Ta2PdS6 in C2/m, V_S^0 (site 1 of 3), 27-atom host supercell, chemical potentials taken from the elemental phases by PET-OMAD-S (machine-learned potential) (remark: doubtful: it includes the strain energy of another functional's geometry) => energy of formation 1.68 eV
NdOI in P4/nmm, sheet, 1 layer by PBE+D3 => net spin moment 1.00 μ_B/atom
TiMoTe4 in C2/m, nanosheet, 1 monolayer by r2SCAN => density of states within about 0.2 eV of the Fermi energy 0.488 states/eV per atom
MgSiO3 ilmenite(0001) slab, 18.3 Å thin film by HSE06@PBE => calculated VBM–CBM gap 5.41 eV [expt.: bulk MgSiO3 (enstatite, Pbca): band gap 8.8 eV (300 K, normal-incidence specular reflectance)]
Bi2Sb2Se3Te3 in Cm, nanosheet, 1 monolayer by PET-OMat-S (machine-learned potential) (remark: doubtful: it includes the strain energy of another functional's geometry) => formation energy from the elements -0.24 eV atom⁻¹
CoNiGeSi(0 1 0) slab in Pmn21, 5.3 Å thin film by LDA (remark: doubtful: it includes the strain energy of another functional's geometry) => specific surface energy 2.55 J m⁻²
theta-TaN(11-20) slab in P-6m2, 8.8 Å thin film by PBE => density of states within about 0.2 eV of the Fermi energy 0.506 states/eV per atom
BiSbSeTe2 in C2/m, nanosheet, 1 monolayer by MACE-MPA-0+D3(BJ) (machine-learned potential) => formation energy from the elements -0.19 eV atom⁻¹
Bi2O2Se(1 0 1) slab in I4/mmm, 7.4 Å thin film by PBEsol => average nearest-neighbor distance ⟨dNN⟩ 2.314 Å, slab thickness between the outermost nuclei 5.797 Å, minimum distance between any two atoms 2.155 Å
ordered W0.5Mo0.5Te2 in P-6m2, Mo_i^0, 24-atom host supercell, chemical potentials taken from the elemental phases by rev-vdW-DF2 => energy of formation 2.88 eV
Tl2O, nanosheet by r2SCAN => a-axis lattice constant 3.530 Å, distance between the outermost atomic planes 3.030 Å
Si3GeSn2(11-20) slab in P3m1, H-terminated 8.3 Å slab by PBE+D3 => ionization energy 4.64 eV
ordered Sn0.5Ge0.5Se2, nanosheet by PBE+SOC => electron affinity χ 5.54 eV
HInO2 in Pmn21, (100) surface, 4.9 Å film by revPBE => calculated VBM–CBM gap 1.58 eV [expt.: HInO2 (Pmn21): optical gap 3.7 eV (at an unstated temperature, by diffuse reflectance, on a powder)]
ScGaIn2O6 in R3 by PBE => crystal density 6.062 g/cc, average nearest-neighbor distance ⟨dNN⟩ 2.048 Å, a-axis lattice constant 5.391 Å, lattice parameter c 14.38 Å, Sc–neighbour distance averaged over the 6 closest atoms 2.148 Å, Ga–neighbour distance averaged over the 6 closest atoms 2.052 Å
TiW4 in Fmmm, (010) surface, 4.5 Å film by PBEsol => density of states within about 0.2 eV of the Fermi energy 1.542 states/eV per atom